- Al1 O3 Y1, film, in (11-20) orientation,, roughly 11 angstroms thick, using the ordered phase's crystallographic axes, outermost oxygen atoms replaced by sulfur: PBE average distance from each atom to its closest neighbor 1.994 Å, z_max − z_min of the atomic positions 11.21 Å, nearest-neighbour distance from a substitution site to the rest of the slab 2.301 Å
- alpha-Ga2O3 (R-3c), (0001) surface, 4.5 Å film: HSE06@PBE calculated VBM–CBM gap 4.12 eV [expt.: bulk Ga2O3 (α, corundum, R-3c): band gap 5.1 eV]
- zinc-blende InP: LDA (remark: doubtful: it includes the strain energy of another functional's geometry) E_form -0.20 eV atom⁻¹ [expt.: formation enthalpy -0.46 eV/atom (298 K)]
- trigonal N2 Si1 Zn1 (No. 156), (11-20) face, thickness t = 4.6 Å: PBE EA 4.47 eV
- monoclinic Hf1 S4 Ti1 (No. 7): MACE-MPA-0 (machine-learned potential) E_form -1.27 eV atom⁻¹
- Ge1 O3 Se1 Sn1, two-dimensional structure: PBE EA 4.88 eV
- rhombohedral Cr1 F3 (No. 167), chromium-site titanium (TiCr), site fraction 1/8: vdW-DF-C09 cell spin magnetic moment 22 μB, max. atomic spin moment ms 2.883 μB
- tetragonal Cd1 Si3 Sr1 (No. 107), (1 0 0) face, thickness t = 4.6 Å: PET-MAD-S 1.6 (machine-learned potential) specific surface energy 0.49 J/m^2
- hexagonal Ca1 Ga2 (No. 194): LDA DOS near EF (about ±0.2 eV) 0.129 states/eV per atom
- rhombohedral Al1 Ga1 Sb2 (No. 160), (11-20) face, thickness t = 4.4 Å: r2SCAN (remark: doubtful: it includes the strain energy of another functional's geometry) specific surface energy 0.50 J/m^2
- orthorhombic Ag2 Sn1 Te3 (No. 44), (1 0 0) face, thickness t = 6.8 Å: LDA workfunction 5.17 eV
- trigonal C2 Si1 Ta1 (No. 156): PBE (remark: doubtful) DOS near EF (about ±0.4 eV) 0.188 states/eV per atom
- Cs2PdHgI3Cl3 (Fmm2): PW91 orientationally averaged effective hole mass (harmonic average) 0.891 m0
- rhombohedral Bi2 Ge1 Se4 (No. 160), two-dimensional structure, layer number N = 1: r2SCAN+rVV10 (remark: doubtful) ionization potential (IP) 5.00 eV
- Ag, film, in (111) orientation,, approx. thickness 10 Å, Al instead of the outermost Ag: PBE calculated VBM–CBM gap 0.00 eV
- rhombohedral Mg1 O4 Zn3 (No. 160), (11-20) face, thickness t = 6.4 Å: PBEsol calculated VBM–CBM gap 1.67 eV [expt.: Mg0.25Zn0.75O (alloy, wurtzite, P63mc): band gap 3.8 eV (film, 300 K, optical absorption)]
- NaCl-type ScSe, (0 0 1) face, thickness t = 10.8 Å: PBEsol average distance from each atom to its closest neighbor 2.682 Å, z_max − z_min of the slab's atomic positions 8.767 Å, minimum nearest-neighbour distance 2.636 Å
- Ga6TeS2Se3, sheet: r2SCAN average distance from each atom to its closest neighbor 2.425 Å, z_max − z_min of the atomic positions 4.984 Å, cell length a 6.511 Å, mean separation ⟨d⟩ between tellurium and its 3 closest neighbors 2.652 Å, mean separation ⟨d⟩ between sulfur and its 3 closest neighbors 2.349 Å
- TiIrO4 (Cmmm), (100) surface, 9.6 Å film: vdW-DF-cx workfunction 5.94 eV
- W2S3Te (P3m1), Br substituting for S (site 3 of 3), 1 in 12: r2SCAN+rVV10 (remark: doubtful: it includes the strain energy of another functional's geometry) ΔE_sub 1.81 eV
- tetragonal Al4 Cu1 Rh1 (No. 97), (1 0 0) face, thickness t = 5.9 Å: PBE (remark: doubtful: it includes the strain energy of another functional's geometry) specific surface energy 1.52 J/m^2
- orthorhombic P2 Zr1 (No. 62): PBE cell length a 6.504 Å, b 3.520 Å, c-axis length 8.803 Å, calculated density 5.047 g cm⁻³, average distance from each atom to its closest neighbor 2.602 Å, minimum nearest-neighbour distance 2.373 Å [expt.: a = 6.493, b = 3.512, c = 8.743 Å (distorted PbCl2 type, orthorhombic, Pnma setting, powder XRD, on the paper's own axes), density 5.098 g/cm³ (X-ray)]
- hexagonal Br3 I3 Mg2 Rb2 (No. 187): PBEsol mean atomic volume 35.7 Å^3/atom
- alpha-ZrSi (No. 62), (0 1 0) face, thickness t = 7.6 Å: PBE specific surface energy 1.79 J/m^2